DFT results

DFT-r2SCAN run on ZrNb3Si2C6 (P3m1) finished: unit-cell edge length a = 3.310 Å, lattice constant c = 16.79 Å, density = 5.193 g/cc, mean nearest-neighbour distance = 2.001 Å
DFT-PBE run on La2Au2MgSn (P3m1), constrained to the Y2Au2MgSn lattice finished: DOS near EF (about ±0.2 eV) = 0.978 states/eV per atom
revPBE run on gold (Fm-3m) finished: DOS near EF (about ±0.2 eV) = 0.289 states/eV per atom, Fermi-surface average of vF = 13.55 10⁵ m/s, modulus of rigidity (Hill average) = 23.25 GPa, VRH Young's modulus = 65.71 GPa, c11 = 141.1 GPa, c12 = 118.8 GPa [experiment: shear modulus = 27 GPa (approximate value), Young's modulus = 78 GPa (fcc), C11 = 192.44 GPa (single crystal, 296.5 K), C12 = 157 GPa (fcc)]
MACE-MPA-0 (machine-learned potential) run on ordered PbHf0.5Ti0.5O3 (Amm2) finished: lowest zone-centre optic mode frequency (negative when imaginary) = 18.17 1/cm
DFT-r2SCAN run on W3MoO12 (Pmm2) (remark: without LO-TO splitting) finished: highest phonon wavenumber at q = 0 (without LO–TO splitting) = 1046 1/cm
vdW-DF run on 1T-stannic selenide (P-3m1) (remark: without LO-TO splitting) finished: highest phonon wavenumber at q = 0 (without LO–TO splitting) = 224 1/cm
AM05 run on CuAl (Pm-3m) finished: average volume per atom = 12.9 Å³ per atom [experiment: CuAl (C2/m): volume = 14.03 Å³/atom (diffraction)]
r²SCAN+D3(BJ) run on WPtS2Te2 (P-6m2) finished: DOS near EF (about ±0.2 eV) = 0.508 states/eV per atom
PBE+D3(BJ) run on TaWSe4 (P-3m1) finished: E_form = -0.67 eV atom⁻¹
DFT-PBE run on Pt3CuAl4 (R3) finished: average volume per atom = 14.7 Å³ per atom
PET-OMAD-S (machine-learned potential) run on KNaSbNbO6 (F-43m), +3% (110) biaxial strain finished: E_strain = 21.92 meV atom⁻¹, mean in-plane stress (negative in compression) = 8.998 GPa
DFT-PBE run on Na2AuAlCl6 (P4/mmm), on the lattice of Na2TlAlCl6 finished: DOS near EF (about ±0.2 eV) = 0.068 states/eV per atom
PW91 run on ordered ScGa0.5Al0.5O3 (P-6m2), -2.4% (0001) biaxial strain finished: harmonic mean of the directional hole effective masses = 1.350 mₑ, E_strain = 13.90 meV atom⁻¹, mean in-plane stress (negative in compression) = -8.646 GPa
DFT-PBE run on SrMgSeTe (R3m) finished: lowest zone-centre optic mode frequency (negative when imaginary) = 82.35 1/cm
DFT (LDA) run on β-stannous sulfide, +1.2% uniaxial deformation along [001] finished: harmonic mean of the directional hole effective masses = 0.116 mₑ, E_strain = 0.760 meV atom⁻¹, axial stress under uniaxial loading (tensile positive) = 0.880 GPa [experiment: unstrained SnS (orthorhombic, Pnma): hole mass = 0.95 m_e (density-of-states)]
DFT-PBE run on Mn2Rh2SbIn3 (Pm) finished: DOS near EF (about ±0.4 eV) = 0.688 states/eV per atom, largest on-site spin moment = 3.307 Bohr magnetons
DFT-PBEsol run on Ag3Sb (Pmm2), +1% biaxial strain in the (001) plane, other dimensions held finished: DOS near EF (about ±0.2 eV) = 0.279 states/eV per atom, mean in-plane stress (negative in compression) = 2.025 GPa
HSE06@PBE run on CdHfAs2O8 (I-4m2) finished: calculated minimum direct band gap = 5.111 eV
DFT-PBE run on LiLaSn2O6 (Pmm2) (remark: doubtful) finished: harmonic mean of the directional hole effective masses = 1.676 mₑ
DFT-PBE run on Tm2Er7V10Ge10 (Immm) finished: average volume per atom = 18.7 Å³ per atom
DFT (LDA) run on ordered Ta0.5Nb0.5N (Cm), -1.2% uniaxial deformation along [001] finished: longest Nb–X distance (X = first-shell neighbor) = 2.152 Å, average Poisson strain = 0.323 %
PBE0 run on cubic potassium metaniobate finished: calculated E_gap = 3.58 eV
PBE+U run on Na5FeO4 (Pmmn) finished: largest on-site spin moment = 4.180 Bohr magnetons
HSE06@PBE run on BiSb3Se3Te3, ultrathin sheet, strained +2.4% along both in-plane axes finished: calculated E_gap = 0.82 eV
DFT-r2SCAN run on ZnCdTa2O7 (Imma) finished: me* = 0.34 mₑ
DFT-r2SCAN run on chalcopyrite copper indium selenide finished: density = 5.680 g/cc, mean nearest-neighbour distance = 2.473 Å, unit-cell edge length a = 5.804 Å, lattice constant c = 11.67 Å, mean bond length between the Se site and its 4 nearest neighbours = 2.522 Å [experiment: density = 5.77 g/cm³ (chalcopyrite), a = 5.781, c = 11.642 Å]
DFT (LDA) run on TiW4Ru5 (P4/mmm), +2.4% biaxial strain in the (001) plane, other dimensions held finished: DOS near EF (about ±0.2 eV) = 0.909 states/eV per atom
DFT-PBEsol run on CrNbN2 (R-3m) finished: unit-cell edge length a = 3.037 Å, lattice constant c = 14.18 Å, density = 7.609 g/cc, mean nearest-neighbour distance = 2.086 Å, distance from chromium to the closest atom in its first coordination shell = 2.055 Å, longest Cr–X distance (X = first-shell neighbor) = 2.055 Å
MACE-MPA-0 (machine-learned potential) run on Pb8C7Ge (P3m1) (remark: doubtful: it includes the strain energy of another functional's geometry) finished: E_form = 1.30 eV atom⁻¹
DFT-PBEsol run on K2PtC2 (P-3m1), +1.5% biaxial strain in the (11-20) plane (remark: doubtful) finished: E_strain = 5.477 meV atom⁻¹
DFT-PBEsol run on HfTeF2 (P4/mmm), -1% (001) biaxial strain (remark: doubtful) finished: unit-cell edge length a = 4.063 Å
DFT-HSE06 run on TiVO4 (P21/c), -1.5% (001) biaxial strain finished: largest on-site spin moment = 0.990 Bohr magnetons